Calculated properties

At the GW (G0W0@PBE) level, B3P2As (Pmm2, orthorhombic) (4 GPa) shows a theoretical lowest direct bandgap of 1.798 eV.
At the TASK level, Ba2Li2STeF2 (P4mm, tetragonal) shows a theoretical lowest direct bandgap of 4.263 eV.
According to GLLB-SC, BaSrSnS4 (I4mm, tetragonal) has a theoretical lowest direct bandgap of 1.798 eV.
According to HSE06 hybrid DFT, Cr2S3 (R-3c, rhombohedral) has a theoretical lowest direct bandgap of 1.106 eV and a maximum site-projected spin moment of 2.835 Bohr magnetons. Experiment gives Cr2S3 (R-3) a band gap of 0.98 eV (powder, UV-Vis absorption). Experiment gives Cr2S3 (hexagonal) an ordered moment of 2.1 μB (for Cr, neutron diffraction).
At the r2SCAN meta-GGA level, NaCaLaBr6 (P3, trigonal) shows a theoretical lowest direct bandgap of 3.735 eV.
According to DD-r²SCANH, AgSc4AlSe8 (P-42m, tetragonal) (uniaxially strained by +1.2% along [100]) has a theoretical lowest direct bandgap of 2.929 eV.
At the MGGAC level, SnSi4 (Imm2) shows a theoretical lowest direct bandgap of 0.701 eV.
According to DFT (PBEsol), CdGa2Te4 (P-42m) (on the lattice of MgGa2Te4) has a theoretical lowest direct bandgap of 0.644 eV.
According to vdW-DF-cx, Ca2PbCl6 (P-31m) (-1.5% biaxial strain in the (0001) plane) has a theoretical lowest direct bandgap of 4.072 eV.
According to DFT-LDA, NaHgF3 (R3c, rhombohedral) (remark: doubtful: it relaxed to a cell whose proportions differ from the given one's by over 8%) has a theoretical lowest direct bandgap of 1.808 eV.
According to DD-PBE0, Ag2SnCl6 (R-3, rhombohedral) has a theoretical lowest direct bandgap of 4.076 eV.
At the HSE06 hybrid DFT level, Ba2CdSe2F2 (P-4m2, tetragonal) shows a theoretical lowest direct bandgap of 2.894 eV and an optical transition energy (median) of 6.702 eV.
At the DFT-LDA level, alpha-CsReO4 (I41/amd, tetragonal) (2 GPa) shows a theoretical lowest direct bandgap of 4.309 eV.
According to HSE12s, In5Ga3Se7S (P3m1, trigonal) has a theoretical lowest direct bandgap of 1.381 eV.
At the HSE06 hybrid DFT level, C24H56BiI9N4 (P-1, triclinic) (uniaxial strain ∥ [010]: +3%, transverse dimensions constant) shows a theoretical lowest direct bandgap of 2.907 eV, a harmonic average of the effective mass of holes over crystal directions of 3.082 m0 and a ΔE vs. the undeformed cell of 0.049 meV atom⁻¹. In the lab, unstrained C24H56BiI9N4 (P-1) shows an optical gap of 1.58 eV (absorption onset).
At the HSE06 hybrid DFT level, AgMgPS2O2 (C2, monoclinic) shows a theoretical lowest direct bandgap of 4.441 eV and a harmonic average of the effective mass of holes over crystal directions of 1.257 m0.